At the optPBE-vdW level, Ru4Rh (I4/m) shows a density of states within about 0.2 eV of the Fermi level of 1.056 states/eV per atom.
At the PBEsol level, Ag7Cu (Fm-3m) shows a density of states within about 0.2 eV of the Fermi level of 0.286 states/eV per atom, a shear modulus (Hill average) of 41.48 GPa, a Young's modulus (Hill average) of 111.8 GPa, an elastic constant C11 of 151.9 GPa, an elastic constant C12 of 107.4 GPa and an elastic constant C44 of 62.84 GPa.
At the PBEsol level, Ge4Nb4TaTi (P4/m) (+2.25% equibiaxial strain in (110), other strain components zero) shows a density of states within about 0.2 eV of the Fermi level of 0.581 states/eV per atom, an energy relative to the unstrained cell of 20.53 meV/atom and a mean in-plane stress, positive in tension of 8.750 GPa.
According to r²SCAN, CuAl2-type dichromium boride (+2% equibiaxial strain in (001), other strain components zero) has a density of states within about 0.2 eV of the Fermi level of 0.804 states/eV per atom, an energy relative to the unstrained cell of 16.09 meV/atom and a mean in-plane stress, positive in tension of 13.25 GPa.
According to LDA+SOC, Ni4Rh (I4/mmm) has a density of states within about 0.2 eV of the Fermi level of 1.829 states/eV per atom, a largest spin moment on one atom of 0.612 μB and a largest orbital moment on one atom, in size of 0.053 μB.
According to PBEsol, AgCd2Sc (Fm-3m) has a density of states within about 0.2 eV of the Fermi level of 0.441 states/eV per atom, a mean Fermi velocity of 5.655 10⁵ m/s, a shear modulus (Hill average) of 27.90 GPa, a Young's modulus (Hill average) of 75.52 GPa, an elastic constant C11 of 95.29 GPa and an elastic constant C12 of 81.18 GPa.
According to LDA, NiRu2 (Cmcm) has a density of states within about 0.2 eV of the Fermi level of 1.109 states/eV per atom.
At the vdW-DF3-opt1 level, InSb2Zn2 (I4/mmm) ((110) in-plane biaxial strain of -1.2%) shows a density of states within about 0.2 eV of the Fermi level of 0.352 states/eV per atom, an energy relative to the unstrained cell of 0.907 meV/atom and a mean in-plane stress, positive in tension of -0.465 GPa.
According to HSE06, AlK2O6Ta (Fm-3m) (uniaxially strained by -4.5% along [001]) has a density of states within about 0.2 eV of the Fermi level of 0.436 states/eV per atom, an energy relative to the unstrained cell of 22.83 meV/atom and a uniaxial stress, positive in tension of -14.86 GPa.
At the r²SCAN level, FeMn4 (I4/m) shows a density of states within about 0.2 eV of the Fermi level of 0.980 states/eV per atom, a spin polarisation near the Fermi level of 54.36 % and a largest spin moment on one atom of 2.321 μB.
At the rev-vdW-DF2 level, AuPSe2 (Pm) shows a density of states within about 0.2 eV of the Fermi level of 0.158 states/eV per atom and a mean Fermi velocity of 2.970 10⁵ m/s.
According to PBEsol, SeSn2 (P63/mmc) (remark: doubtful) has a density of states within about 0.2 eV of the Fermi level of 0.398 states/eV per atom.
According to PBEsol, B6Hf2Mg (P6/mmm) (at the lattice parameters of MgNb2B6) has a density of states within about 0.2 eV of the Fermi level of 0.147 states/eV per atom.
According to LDA, AuCuIn2Si4 (P3m1) (remark: doubtful) has a density of states within about 0.2 eV of the Fermi level of 0.431 states/eV per atom.
According to vdW-DF3-opt1, Pt4Ru5 (I4/mmm) (uniaxially strained by +3% along [110]) has a density of states within about 0.2 eV of the Fermi level of 0.908 states/eV per atom, an energy relative to the unstrained cell of 13.46 meV/atom and a uniaxial stress, positive in tension of 10.36 GPa.
According to r²SCAN, scandium disilicide (Cmcm) has a density of states within about 0.2 eV of the Fermi level of 0.356 states/eV per atom.
According to HSE06, AuBi2LaZn (P3m1) has a density of states within about 0.2 eV of the Fermi level of 0.024 states/eV per atom.
According to r²SCAN, GdRu2Si2 (I4/mmm) has a density of states within about 0.2 eV of the Fermi level of 0.456 states/eV per atom, a spin polarisation near the Fermi level of -9.72 % and a largest spin moment on one atom of 7.098 μB. Experimentally, GdRu2Si2 (I4/mmm) has an ordered moment of 6.98 μB (tetragonal ThCr2Si2-type, for Gd, 5 K, neutron powder diffraction).
According to WC, Zr6N (P-31m) has a density of states within about 0.2 eV of the Fermi level of 0.929 states/eV per atom.
According to r²SCAN, Co2Cu3W3 (P-62m) has a density of states within about 0.2 eV of the Fermi level of 0.911 states/eV per atom.
At the rSCAN level, Hf6CoGa2 (P-62m) (at 8 GPa) shows a density of states within about 0.2 eV of the Fermi level of 0.977 states/eV per atom.
According to PBEsol, CuFe3 (P4/mmm) (at the lattice parameters of Fe3Ir) has a density of states within about 0.2 eV of the Fermi level of 0.809 states/eV per atom, a mean Fermi velocity of 2.454 10⁵ m/s, a spin polarisation near the Fermi level of -45.22 % and a largest spin moment on one atom of 2.585 μB.
According to revTPSS, InB4N2As3 (R3m) has a density of states within about 0.2 eV of the Fermi level of 0.111 states/eV per atom.
According to LDA, Ag2AlCu2 (Imm2) (uniaxially strained by -3% along [100]) has a density of states within about 0.2 eV of the Fermi level of 0.266 states/eV per atom.
At the r²SCAN level, Al6Cu2NiPt (P3m1) shows a density of states within about 0.2 eV of the Fermi level of 0.175 states/eV per atom.
At the r2SCAN+SOC level, CaInRhSn (Cmc21) (at 2 GPa) shows a density of states within about 0.2 eV of the Fermi level of 0.434 states/eV per atom.
At the optB88-vdW level, Hf5In2Sn (I4/mmm) shows a density of states within about 0.2 eV of the Fermi level of 0.785 states/eV per atom.
According to mBEEF, Nb2Cu (P63/mmc) (at 5 GPa) has a density of states within about 0.2 eV of the Fermi level of 0.838 states/eV per atom.
At the HSEsol level, PdSe2Sn6 (P-62m) shows a density of states within about 0.2 eV of the Fermi level of 0.350 states/eV per atom.
At the v2-sregTM level, Ag2AuGaLa4 (R-3m) shows a density of states within about 0.2 eV of the Fermi level of 1.008 states/eV per atom.
According to optB86b-vdW, Cu2Ir2Ru3 (R-3m) has a density of states within about 0.2 eV of the Fermi level of 0.874 states/eV per atom.
At the r2SCAN+SOC level, CHf6N2 (P-31m) ((10-10) in-plane biaxial strain of -0.5%) shows a density of states within about 0.2 eV of the Fermi level of 0.780 states/eV per atom, an energy relative to the unstrained cell of 1.010 meV/atom and a mean in-plane stress, positive in tension of -2.063 GPa.